First-principles data

## C7H9N (Fdd2), external pressure of 1 GPa
rVV10 results
calculated band gap: 3.71 eV

## N (Cmcm)
GW (G0W0 from HSE06) results
calculated band gap: 14.22 eV
expt.: N2 (Pa-3): optical gap 8.5 eV (film, 6 K, VUV absorption)

## W3TaSi8 (Cmmm)
rev-vdW-DF2 results
calculated band gap: 0.00 eV

## MgCdSn4O6 (Pm), under biaxial strain of +1% in the (001) plane
HSE06+D3(BJ) results
calculated band gap: 0.82 eV

## Sr3GeO (Pnma), +1.2% uniaxial strain along [010]
PBEsol0 results
remark: doubtful: the k-mesh, or the interpolation on it, may be too coarse
calculated band gap: 1.39 eV

## CrNi6Sn (P4/mmm), ε_[001] = +2%, uniaxial
DFT-LDA results
calculated band gap: 0.00 eV

## MnPt2Sb (I4/mmm)
OFR2 results
calculated band gap: 0.00 eV

## Ba2GaSe (Cmcm), +4.5% [100]/[001] shear strain
r2SCAN meta-GGA results
calculated band gap: 0.00 eV